crystal, space group, case, functional, remark, result, measured
Al5P2SbAs2, C2, -, PET-MAD-S 1.6 (machine-learned potential), -, formation enthalpy -0.6 eV/atom, -
ZnCu2SiS2Te2, C2, "+1.5% biaxial strain in (001), no Poisson relaxation", r2SCAN, -, E_strained − E_unstrained 4.726 meV/atom; direction-averaged in-plane stress σ_ip (positive for tension) 2.228 GPa, -
Ga2In2NP2As, Pmm2, -, OFR2, -, density of states within about 0.4 eV of the Fermi energy 0.037 states/eV per atom; ΔE_mix vs. Pmm2 In4NP2As and Pmm2 Ga4NP2As 44.83 meV/atom, -
OsNaCsO4, I-4, -, PBEsol, -, electron effective mass 3.62 m₀, -
Os2CaAs2, I4/mmm, -, PET-OMat-S (machine-learned potential), -, bulk modulus 81 GPa, -
B3 magnesium telluride, -, -, r2SCAN, -, unit cell dimension a 6.463 angstrom; volumetric mass density 3.737 g/cm3; nearest-neighbor distance averaged over all atoms 2.799 angstrom; shortest Mg–X distance (X any atom) 2.799 angstrom, "a = 6.42 Å (zincblende); MgTe (wurtzite, P63mc): density = 3.85 g/cm³"
TiZnLu2O6, R-3, -, HSE06, -, computed band gap 4.9 eV, -
CaMg2Te3, Cmcm, -, PBEsol, -, "speed of sound (shear waves, polycrystal) 1.562 km/s; Debye temperature derived from elastic moduli 162.7 K", -
Al2Ga2PSb3, Cm, -, OFR2, doubtful: it includes the strain energy of another functional's geometry, formation enthalpy -0.2 eV/atom, -
GaLiSTe, I212121, -, PET-OMAD-S (machine-learned potential), -, cell volume per atom 24 A^3/atom, -
Zn2MgSrBa2Se6, C2/m, -, PBEsol, without LO-TO splitting, top zone-centre optical mode 239 cm-1, -
Ta8Cd, I4/mmm, -, AM05, -, density of states within about 0.2 eV of the Fermi energy 0.893 states/eV per atom, -
Pb3La6O2, I4/mmm, -, TM, -, cell volume per atom 29 A^3/atom, -
MgHg2Te3, Imm2, -, PET-OMAD-S (machine-learned potential), without LO-TO splitting, top zone-centre optical mode 238 cm-1, -
Sc2InAl2N5, I4mm, -, LAK, -, cell volume per atom 11 A^3/atom, -
Ga2AlInAs4, I-4, -, HSE06, -, computed band gap 1.4 eV, -
Sn7S3Se4, R3m, -, HSE06, -, formation enthalpy -0.4 eV/atom, -
LiCsTe, P4/nmm, -, PBEsol, -, cell volume per atom 34 A^3/atom, -
PbCs2Cl2At2, I4/mmm, pressure: 3 GPa, r2SCAN, -, cell volume per atom 40 A^3/atom, -
CuLaBaO4, I4mm, -, MACE-MPA-0 (machine-learned potential), -, cell volume per atom 15 A^3/atom, -
BiZnLiF6, P3, -, SCAN+rVV10, -, directionally averaged hole effective mass (harmonic mean) 2.330 m₀, -
Zn3MgTe4, P-43m, biaxially strained by +3% in the (110) plane, GW (G₀W₀@PBE), -, computed band gap 1.8 eV, "unstrained Zn3MgTe4 (alloy, F-43m): band gap = 2.4 eV (UV-vis-NIR transmittance)"
Sn3InAu2, P-4m2, -, PBEsol, -, bulk modulus 77 GPa, -
ReZrSe3Te, P3m1, pressure: 4 GPa, rVV10, -, density of states within about 0.2 eV of the Fermi energy 0.770 states/eV per atom, -
Ni3Mo, Pm-3n, -, PET-OMat-S (machine-learned potential), -, minimum optical phonon frequency ω_min at the Γ point (imaginary modes negative) 109.2 cm-1, -
Ni2LiAs2, Fmmm, -, LDA, -, computed band gap 0.0 eV, -
Pt2YMgSi2, P-3m1, -, r2SCAN, -, basal-plane ρ_e-ph at 300 K 15.68 uOhm cm; ρ_ph(300 K) along c 62.71 uOhm cm; λ_e-ph 0.595; electron mean free path (EMFP) at 300 K 6.867 nm, -
KCsTe, F-43m, -, PBEsol+SOC, -, directionally averaged hole effective mass (harmonic mean) 2.135 m₀, -
AlGaInN3, P3m1, -, LDA, -, computed minimum vertical band gap 0.940 eV, -
GaIn2La3, P-3m1, uniaxially strained by -1.5% along [11-20], r2SCAN, -, average strain perpendicular to the loading direction 0.496 %, -
MnAl2, P4/mmm, -, HSE06, doubtful; without LO-TO splitting, top zone-centre optical mode 363 cm-1, -
Ni2IrNb3, P4/mmm, -, MS0, -, formation enthalpy -0.3 eV/atom, -